Computed values

Task: estimate the revPBE result for PtMn [P4/mmm] (remark: doubtful: it includes the strain energy of another functional's geometry).
Answer: E_form -0.48 eV atom⁻¹

Task: estimate the DFT-HSE06 result for trigonal CdZnO2 [P3m1, #156].
Answer: calculated bandgap energy 1.47 eV

Task: estimate the PET-OMat-S (machine-learned potential) result for tetragonal Y4MnFe3Si4 [P-4m2, #115].
Answer: shear modulus (VRH average) 48.83 GPa, Hill Young's modulus E_H 122.5 GPa, C11 167.7 GPa, C12 49.70 GPa, C13 60.83 GPa and C33 93.19 GPa

Q: What does DFT-PBE give for tetragonal zinc phosphide ([110] axis strained by -3%, remaining dimensions unchanged)?
A: The calculated bandgap energy is 0.23 eV.
Experimentally, unstrained Zn3P2 (P42/nmc) has a band gap of 1.5 eV (300 K, direct).

Task: estimate the AM05 result for cubic barium zirconate (+3% biaxial strain in (001), no Poisson relaxation) (remark: doubtful).
Answer: hole conductivity effective mass (directional harmonic mean) 1.259 mₑ

Task: estimate the DFT-PBEsol result for ZnS [P63mc] (+2% biaxial strain in the (0001) plane).
Answer: hole conductivity effective mass (directional harmonic mean) 0.365 mₑ, E_strained − E_unstrained 6.986 meV atom⁻¹ and average of the two in-plane principal stresses (tension taken as positive) 3.023 GPa
Experimentally, unstrained ZnS (wurtzite, P63mc) has a hole mass of 0.6 m_e.

Q: What does HSE06@PBE give for monoclinic InGa3P4 [Cm, #8] ((100)-plane biaxial strain: +2.4%)?
A: The calculated minimum direct energy gap is 1.568 eV.

Q: What does HSE06@PBE give for trigonal lanthanum lutetium oxide [P3m1, #156] (uniaxially strained by -0.75% along [11-20]) (remark: doubtful: the k-points may have missed a band edge, or a crossing of bands)?
A: The calculated minimum direct energy gap is 6.347 eV.
As measured, LaLuO3 (Pnma) has an optical gap of 5.6 eV (at an unstated temperature, on a single crystal).

Task: estimate the DFT-PBE result for FeCo9 [P-6m2] (at 6 GPa).
Answer: electronic density of states near the Fermi level (within about 0.2 eV) 0.938 states/eV per atom, spin polarisation in the vicinity of the Fermi level -58.44 % and maximum atom-resolved spin moment 2.304 μB

Task: estimate the PBE+D3(BJ) result for W2S3Se [P-3m1] (+2.4% biaxial strain in the (0001) plane, other dimensions held).
Answer: lowest Γ-point phonon frequency excluding acoustic modes (imaginary reported as negative) 17.02 cm⁻¹

Task: estimate the DFT-r2SCAN result for cubic niobium-germanium [Pm-3m, #221].
Answer: E_form -0.24 eV atom⁻¹

Task: estimate the LAK result for hexagonal SnGe [P6_3/mmc, #194] (remark: doubtful).
Answer: electronic density of states near the Fermi level (within about 0.2 eV) 0.427 states/eV per atom

Task: estimate the DFT-PBE result for AuSbO2 [R-3m] (at 10 GPa) (remark: doubtful).
Answer: electronic density of states near the Fermi level (within about 0.2 eV) 0.071 states/eV per atom

Q: What does SCAN give for tetragonal SnSiC2 [P-4m2, #115] (remark: doubtful: it includes the strain energy of another functional's geometry)?
A: The E_form is 0.34 eV atom⁻¹.

Q: What does DFT-PBEsol give for tetragonal WMoRuO9 [P4mm, #99] ((110)-plane biaxial strain: -1%) (remark: doubtful)?
A: The electronic density of states near the Fermi level (within about 0.4 eV) is 0.289 states/eV per atom.

Task: estimate the DFT-PBEsol result for trigonal CCr2 [P-3m1, #164] (remark: without LO-TO splitting).
Answer: maximum zone-center phonon frequency (no LO-TO splitting) 717 cm⁻¹